Calculations on the (11-20) facet of ordered GaP0.25As0.75 (space group R3m, rhombohedral) (8.0 Å film) with DFT-PBEsol yield a calculated direct gap E_g,dir of 1.451 eV. In experiments on GaP0.25As0.75 (alloy, F-43m), the band gap is 1.72 eV (film, photoluminescence).

With DFT-PBEsol, we obtain for KAgIn2Se4 (space group I-4, tetragonal) (remark: doubtful: it relaxed to a cell whose proportions differ from the given one's by over 8%) a heat of formation of -0.54 eV/atom.

With DFT-HSE06, we obtain for the (100) facet of ordered InTe0.5S0.5 (space group Pmn2_1, orthorhombic) (8.4 Å film) an EA of 4.40 eV.

Calculations on Sn substituting for As (next to 4 Ga) in Ga2AlPAs2 (space group P3m1) (1 in 8) with DFT-PBE yield an a of 4.017 Å, a c of 9.949 Å, an average nearest-neighbor distance at the 4-coordinate dopant site of 2.602 Å and a relative variation of the volume per atom of 2.168 %.